Simulation summary

Calculations on MgHgI4 (space group P21/m) with PBE+D3(BJ) yield an energy of formation of -0.9 eV per atom.
With DFT-r2SCAN, we obtain for the (110) surface of VNiSi (space group F-43m) (7.8 Å film) (remark: doubtful) a work function of 4.7 eV.
With DFT-PBE, we obtain for the (11-20) surface of GeSiCSn (space group P3m1) (5.6 Å film) a mean distance to the nearest neighbour of 2.059 Å, a distance between the film's outermost nuclei of 4.717 Å and a shortest distance between two atoms of 1.774 Å.
With DFT-PBEsol, we obtain for a (0001)-oriented surface of β-tritin tetranitride (space group P6₃/m, no. 176) (8.6 Å thick layer) an ionization potential of 5.8 eV. Measurements on Sn3N4 (Fd-3m) find an ionisation energy of 5.9 eV (film).
With PET-MAD-S 1.6 (machine-learned potential), we obtain for a neutral Pd vacancy in PtPdSi (space group I-4m2) (24-atom cell, from the pure elements) (remark: doubtful) a defect formation energy of 1.4 eV.
Calculations on a nanosheet of monoclinic Bi₅SbTe₉ (space group Cm, no. 8) (2-layer stack) with PBE+D3(BJ) yield an ionization potential of 4.9 eV.
Calculations on the (0001) surface of hcp Ni (space group P63/mmc) (6.1 Å film) with SevenNet-0 (machine-learned potential) yield a surface energy of 1.7 J/m². Experimentally, Ni (Fm-3m) has a mean surface energy of 1.73 J/m².
Calculations on rhombohedral Hf₂Zr₂C₃N (space group R-3m, no. 166) with DFT-r2SCAN yield a density of states within about 0.4 eV of the Fermi level of 0.132 states/eV per atom.
With DFT-PBE, we obtain for Sn3Ge4SiC2 (space group Cm) a mean distance from Si to its 4 nearest neighbours of 2.516 Å and a mean distance from C to its 4 nearest neighbours of 2.211 Å.
With DFT-r2SCAN, we obtain for B substituting for C (site 3 of 3) in Si6C5Ge (space group Pmm2) (10% B) a density of states within about 0.4 eV of the Fermi level of 0.040 states/eV per atom.
Calculations on a (1 1 0)-oriented surface of L10 NiZn (space group P4/mmm, no. 123) (11.5 Å thick layer) with PBE+D2 (remark: doubtful: it includes the strain energy of another functional's geometry) yield a surface energy of 2.2 J/m².
With DFT-PBEsol, we obtain for a (0 1 0)-oriented surface of monoclinic Ni₂GeSi (space group P2₁/m, no. 11) (6.8 Å thick layer) a mean distance to the nearest neighbour of 2.268 Å, a distance between the film's outermost nuclei of 5.322 Å and a shortest distance between two atoms of 2.239 Å.
Calculations on a silicon-for-aluminum substitution (Si_Al) in tetragonal InAlP₂ (space group P-4m2, no. 115) (substitution level 1/8) with MACE-MPA-0 (machine-learned potential) yield a substitution energy of 1.3 eV.
Calculations on Sr2H3NO6 (space group P-62m) with DFT-PBEsol yield a volume of 11 Å³ per atom. When it is measured, the volume is 11.20 Å³/atom (293 K, diffraction).
With DFT-PBE, we obtain for the (001) surface of rock-salt AgCl (space group Fm-3m) (16.8 Å film) a mean distance to the nearest neighbour of 2.787 Å, a distance between the film's outermost nuclei of 14.21 Å and a shortest distance between two atoms of 2.755 Å.
With PBE+U, we obtain for orthorhombic SrPbHfTiO₆ (space group Pmmm, no. 47) a mean electron mass of 0.71 electron masses.